Simulation summary

- ZrZn2Al5 [I4/mmm]: r2SCAN maximum ρλ over the transport axes 15.7 ×10⁻¹⁶ Ω m²
- Sc2MgRuC [P4/mmm]: r2SCAN shortest Ru–C distance 1.96 angstrom, shortest Sc–C distance 2.31 angstrom, shortest Sc–Mg distance 3.03 angstrom
- SbTeCl [P63mc]: r²SCAN+rVV10 shifted to the HSE06 gap computed E_onset − E_g 0.50 eV, threshold energy for direct absorption of 10 per micrometer 2.40 eV, direct absorption coefficient at 589 nm 1.8 per μm, theoretical maximum power conversion efficiency of a 0.5 μm thick solar cell from direct absorption 21.5 %
- cubic perovskite caesium calcium hydride: r2SCAN heat of formation -0.51 eV atom⁻¹
- Sc3PdCu8 [P3m1]: r2SCAN Sc 3d orbital occupancy per atom 1.9, band center ε_3d − E_F of occupied Sc states -2.24 eV, Pd 4d orbital occupancy per atom 9.4, band center ε_4d − E_F of occupied Pd states -3.00 eV, Cu 3d orbital occupancy per atom 9.7, band center ε_3d − E_F of occupied Cu states -3.31 eV
- C8H18F6O6P2S2 [R-3m]: r²SCAN+rVV10 shifted to the HSE06 gap refractive index at 589 nm (E ⊥ c) 1.59, index of refraction along c at a wavelength of 589 nm 1.57
- Li3B7O12 [P-1]: r2SCAN single-crystal elastic constant C45 -2.4 GPa, single-crystal elastic constant C46 -5.3 GPa, single-crystal elastic constant C56 -11.9 GPa
- Cu3CrS4 [P-43m]: r2SCAN average Cu Bader charge 0.57 e, average Cr Bader charge 1.24 e, average S Bader charge -0.73 e
- NbNiAl [Imma]: r2SCAN (remark: metallic, and in good metals electrons carry most of the heat) B/G 1.56, longitudinal sound velocity v_L 7.03 km/s, shear wave velocity 4.14 km/s, Debye-averaged speed of sound 4.58 km/s, T_Debye 566 K, minimum lattice thermal conductivity 1.5 W/(m·K)
- SrAl2O4 (strontium monoaluminate) [Pnma]: HSE06 computed E_g^dir 6.25 eV, bandgap calculated with spin–orbit coupling (SOC) 6.25 eV [expt.: SrAl2O4 (P21): optical gap = 6.5 eV (onset of fundamental absorption in VUV spectra)]
- ZnGa2GeN4 [I-42m]: r2SCAN electron density-of-states effective mass 0.18 m₀, effective density of states in the conduction band at 300 K 2e+18 cm^-3, energy separation between the two lowest conduction bands 1.55 eV, hole effective mass m_h* 0.95 m₀, m_h* (DOS) 1.3 m₀, effective density of states in the valence band at 300 K 3.5e+19 cm^-3
- Zn2Ga7Al2 [C2/m]: r2SCAN Zn 3d orbital occupancy per atom 9.9, band center ε_3d − E_F of occupied Zn states -7.97 eV, Ga 4s orbital occupancy per atom 1.3, band center ε_4s − E_F of occupied Ga states -5.80 eV, Ga 4p orbital occupancy per atom 2.1, band center ε_4p − E_F of occupied Ga states -4.05 eV
- Ti2MnPt3 [P4/mmm]: r2SCAN electric field gradient V_zz at Ti 0.04 ×10²¹ V/m², electric field gradient V_zz at Mn -0.76 ×10²¹ V/m², EFG asymmetry (Mn) 0.00, magnitude of the Mn quadrupole coupling constant 6.07 MHz, Mn NQR frequency ν_NQR (highest line) 1.82 MHz
- Ba3Au2Ga4 [C2/m]: r2SCAN Fermi-level DOS projected onto Ba 5d orbitals (per eV per Ba atom) 0.51, Fermi-level DOS projected onto Au 5d orbitals (per eV per Au atom) 0.087, Fermi-level DOS projected onto Ga 4s orbitals (per eV per Ga atom) 0.036, Fermi-level DOS projected onto Ga 4p orbitals (per eV per Ga atom) 0.63
- Ca12Cu6In [Im-3]: r2SCAN (remark: metallic, and in good metals electrons carry most of the heat) B/G 2.22, longitudinal sound velocity v_L 3.88 km/s, shear wave velocity 2.06 km/s, Debye-averaged speed of sound 2.30 km/s, T_Debye 224 K, minimum lattice thermal conductivity 0.48 W/(m·K)
- PtCu5Au4 [P4/mmm]: r2SCAN heat of formation -0.09 eV atom⁻¹
- BaCu2Sb2 [P4/nmm]: r2SCAN Re(ε) at 633 nm 9.0, imaginary dielectric function ε_2(633 nm) 7.2
- AgNiCo3O8 [C2/m]: r²SCAN+U B/G 2.38, longitudinal sound velocity v_L 5.34 km/s, shear wave velocity 2.77 km/s, Debye-averaged speed of sound 3.10 km/s, T_Debye 410 K, minimum lattice thermal conductivity 1.2 W/(m·K)
- MgTiCo2 [P4/mmm]: r2SCAN Fermi-level DOS projected onto Ti 3d orbitals (per eV per Ti atom) 0.21, Fermi-level DOS projected onto Co 3d orbitals (per eV per Co atom) 0.18
- Sn2PoSe6 [C2/m]: r²SCAN+rVV10 shifted to the HSE06 gap n(0) 3.40, ion-clamped dielectric constant 11.5, refractive index at a wavelength of 589 nm 4.41, static electronic birefringence 0.323, birefringence at 589 nm 0.805, threshold energy for direct absorption of 1 per micrometer 1.77 eV
- C12H10Br2O6 [P21/c]: r²SCAN+rVV10 shifted to the HSE06 gap threshold energy for direct absorption of 1 per micrometer 2.92 eV, computed E_onset − E_g 0.12 eV, threshold energy for direct absorption of 10 per micrometer 3.39 eV, direct absorption coefficient at 589 nm 0.00 per μm, theoretical maximum power conversion efficiency of a 0.5 μm thick solar cell from direct absorption 5.1 %
- La3NiGa8Al2 [Pmmm]: r2SCAN unscreened Drude plasma energy 3.25 eV, lowest principal unscreened plasma frequency 1.92 eV, first (lowest) plasmon energy 13.95 eV, solar absorptivity of the opaque material 44 %, VLT (10 nm film) 20 %, bandwidth of hyperbolic dispersion 0.00 eV
- Mg2PoS [I-42d]: r²SCAN+rVV10 heat of formation -1.15 eV atom⁻¹
- Sc6PtAs2S3 [C2/m]: r2SCAN shortest Sc–S distance 2.63 angstrom, shortest Sc–As distance 2.67 angstrom, shortest Sc–Pt distance 2.67 angstrom
- AlAsO4 (aluminum orthoarsenate) [I41md]: r2SCAN heat of formation -2.15 eV atom⁻¹ [expt.: AlAsO4 (P3121): formation enthalpy = -1431.1 kJ/mol, or -2.4721 eV/atom (298.15 K)]
- Fr2Cr3Se6 [C2/m]: r²SCAN+rVV10 Fermi-level DOS projected onto Cr 3d orbitals (per eV per Cr atom) 0.29, Fermi-level DOS projected onto Se 4p orbitals (per eV per Se atom) 0.42
- AlSn4 [P2/c], 119Sn Mössbauer resonance: r2SCAN mean IS (vs. CaSnO3 or SnO2) 2.64 mm/s
- Ra2La2Cu2Ti2O11 [P4/mmm]: r²SCAN shifted to the HSE06 gap refractive index at 589 nm (E ⊥ c) 2.52, index of refraction along c at a wavelength of 589 nm 2.17
- MnRh2Ga3 [P4/mmm]: r2SCAN Re(ε) at 633 nm -1.3, imaginary dielectric function ε_2(633 nm) 16
- MnNiRh4Ga2 [P4/mmm]: r2SCAN bulk modulus K 211 GPa
- LaFe2P2 [I4/mmm]: r2SCAN magnetization M 0.00 μ_B/atom
- CuScGeSe3 [Cmcm]: r2SCAN ρ 5.28 g/cm^3